In2Ga2Se3Te3 in P2/m by optB88-vdW => density of states within about 0.2 eV of the Fermi energy 0.421 states/eV per atom
Mg3ZnSTe3 in R3m by PET-OMat-S (machine-learned potential) => formation enthalpy -0.87 eV atom⁻¹
Ag2CuPO4 in P1, uniaxially strained by +0.8% along [001] by r²SCAN => average volume per atom 12.8 Å³/atom
Ni2Nb2Si3Ge in P4mm by HSE06 (remark: without LO-TO splitting) => highest-frequency Γ mode without LO–TO splitting 383 cm^-1
Ta4V6GaSi in P-3m1 by MS2 => density of states within about 0.4 eV of the Fermi energy 1.036 states/eV per atom
KNaCu2S2 in Cm, Cm order with 64% unlike pairs by r²SCAN => average volume per atom 19.8 Å³/atom
V2Pt3S3Se7 in P3m1 by rev-vdW-DF2 => average volume per atom 19.9 Å³/atom
C14H12N2O4 in P-1, -0.8% biaxial strain in the (001) plane by rVV10 (remark: doubtful) => hole effective mass (harmonic mean over directions) 3.920 m_0
MnPd3Ni12 in P4/mmm by WC => density of states within about 0.4 eV of the Fermi energy 1.447 states/eV per atom, electron spin polarization in an energy window around E_F -45.44 %, highest spin magnetic moment among all atomic sites 3.164 μ_B
Sn2Te in Cmcm by r2SCAN+rVV10 => D_calc 5.587 g/cm^3, average distance from each atom to its closest neighbor 2.802 Å, lattice parameter along the a axis 4.691 Å, cell parameter along the b axis 21.12 Å, lattice parameter c 4.380 Å, mean distance between the tin site and the 4 closest atoms 2.820 Å
W3N in P6322 by PBEsol => formation enthalpy -0.15 eV atom⁻¹
SiSe2 in P6322 by PBEsol => average volume per atom 33.4 Å³/atom [measured: SiSe2 (Ibam): volume 28.25 Å³/atom (diffraction)]
SrNiSO6 in P312 by HSE06 (remark: doubtful) => hole effective mass (harmonic mean over directions) 3.802 m_0
A15 Nb3Al in Pm-3n, under 4.5 GPa by r²SCAN => average volume per atom 17.0 Å³/atom
HfGeSi2O8 in P3, +0.8% equibiaxial strain in (0001) by r²SCAN => strain along the (0001) plane normal -0.225 %
BaSrO4 in C2/m, under 12 GPa by PBEsol+D3(BJ) => average volume per atom 13.2 Å³/atom
Sc4S2TeSeCl4 in Cm by LDA => hole effective mass (harmonic mean over directions) 0.623 m_0
C5FeSe5 in C2/c by evGW0@r2SCAN => computed E_g (direct) 3.033 eV
MgZnGa in P63/mmc by LDA => average volume per atom 16.5 Å³/atom
ZrSiS4 in I41/amd, under 1 GPa by r²SCAN => computed E_g 1.87 eV
C6H2F4O2 in P21/c by PBEsol+D3(BJ) => average electron effective mass 0.63 m_0
Ti2InAl in P4/mmm, -1.6% equibiaxial strain in (100) by HSE06 => average volume per atom 17.0 Å³/atom
Ta3Nb2C5 in Immm, +0.75% equibiaxial strain in (010) by PBEsol => average volume per atom 11.1 Å³/atom
CBr3F3Si in C2/m, on the lattice of CCl3F3Si by HSE06+D3 => computed E_g (direct) 5.846 eV, hole effective mass (harmonic mean over directions) 1.576 m_0
delta-WN, uniaxially strained by +3% along [0001] by PBEsol => density of states within about 0.2 eV of the Fermi energy 0.526 states/eV per atom, average Fermi velocity 7.122 10⁵ m/s, energy relative to the unstrained structure 13.72 meV per atom, tension-positive uniaxial stress 15.88 GPa
Mg2LuAu2Ga2 in R-3m by PBEsol => average volume per atom 19.0 Å³/atom
Ti4O5 in I4/m, -2% biaxial strain in the (001) plane by PBEsol (remark: doubtful) => density of states within about 0.2 eV of the Fermi energy 0.387 states/eV per atom
NbNi2Al in P4/mmm by LDA (VWN)+SOC => density of states within about 0.2 eV of the Fermi energy 0.684 states/eV per atom
Hf2Zr3N5 in I4/mmm by SCAN => computed E_g 0.00 eV
HfSnS4 in P-4m2 by GW (G0W0 from PBEsol) => computed E_g 1.98 eV
Ni4Cu5 in I4/mmm by mTASK => density of states within about 0.2 eV of the Fermi energy 0.707 states/eV per atom, electron spin polarization in an energy window around E_F -63.16 %, highest spin magnetic moment among all atomic sites 0.660 μ_B
Co5PtAl6 in Cmmm by r²SCAN => lattice parameter along the a axis 4.061 Å, cell parameter along the b axis 12.18 Å, lattice parameter c 5.777 Å, D_calc 7.572 g/cm^3, average distance from each atom to its closest neighbor 2.447 Å